* RbY(TeO3)2 in Pnma: PBE0 computed least direct gap 5.19 eV
* Sn2P2Se6 in P21/c: HSE06, corrected for spin-orbit coupling computed least direct gap 2.08 eV; vs lab value: band gap 1.73 eV (single crystal)
* rock-salt YN in Fm-3m, on the r2SCAN structure: PBE0 computed least direct gap 2.21 eV; vs lab value: smallest direct gap 1.45 eV (powder, optical absorption edge)
* 2H-molybdenum diselenide: OFR2 computed least direct gap 1.45 eV; vs lab value: smallest direct gap 1.6 eV (2H)
* rhombohedral Na3Sn2ClF6 in R-3c, r²SCAN-relaxed geometry: HSE computed least direct gap 4.47 eV
* zinc-blende InAs in F-43m: r2SCAN0 computed least direct gap 1.26 eV; vs lab value: band gap 0.36 eV (zinc blende)
* tetragonal lanthanum copper oxytelluride in P4/nmm: B3LYP computed least direct gap 2.84 eV; vs lab value: band gap 2.4 eV (powder, optical measurement)
* monoclinic antimony telluroiodide in C2/m: r2SCAN0 computed least direct gap 2.44 eV
* chalcopyrite cadmium germanium arsenide: HSEsol computed least direct gap 0.54 eV; vs lab value: band gap 0.53 eV (chalcopyrite, 298 K)
* stephanite (Ag5SbS4), r²SCAN-relaxed geometry: DD-r2SCANH with spin-orbit coupling computed least direct gap 1.67 eV; vs lab value: band gap 1.6 eV (stephanite)
* Na3MoO4Cl in P4/nmm, on the r2SCAN structure: G0W0 from PBE computed least direct gap 7.39 eV
* rhombohedral boron subphosphide in R-3m, r²SCAN-relaxed geometry: HSE06 with spin-orbit coupling computed least direct gap 3.48 eV
* orthorhombic antimony selenoiodide in Pnma, at the r2SCAN+rVV10 geometry: G0W0 from r2SCAN, plus r2SCAN's shift by spin-orbit coupling computed least direct gap 2.05 eV
* sulvanite copper niobium selenide: r2SCANh computed least direct gap 2.66 eV; vs lab value: smallest direct gap 2.45 eV (powder, optical absorption)
* monoclinic gallium(II) telluride in C2/m, at the r2SCAN+rVV10 geometry: B3LYP (remark: it relaxed far from the starting structure) computed least direct gap 2.02 eV; vs lab value: band gap 1.8 eV (layered, 0 K)
* orthorhombic Ag2PdO2 in Immm: HSE computed least direct gap 2.22 eV
* 3C-SiC in F-43m: r2SCANh computed least direct gap 5.74 eV; vs lab value: smallest direct gap 6.0 eV (3C, 298 K)
* orthorhombic lead tetraborate in Pmn21: r2SCAN+rVV10, corrected for spin-orbit coupling computed least direct gap 4.76 eV
* silicon: GGA-PBE computed least direct gap 2.55 eV; vs lab value: smallest direct gap 3.45 eV (low temperature)
* BaCuB2O5 in C2: r2SCANh computed least direct gap 3.44 eV
* ceria (cerium(IV) oxide), r²SCAN-relaxed geometry: HISS computed least direct gap 4.33 eV; vs lab value: smallest direct gap 3.27 eV (cubic fluorite, powder, UV-vis absorption)
* K3Nb2AsSe11 in Cc: AM05 computed least direct gap 1.22 eV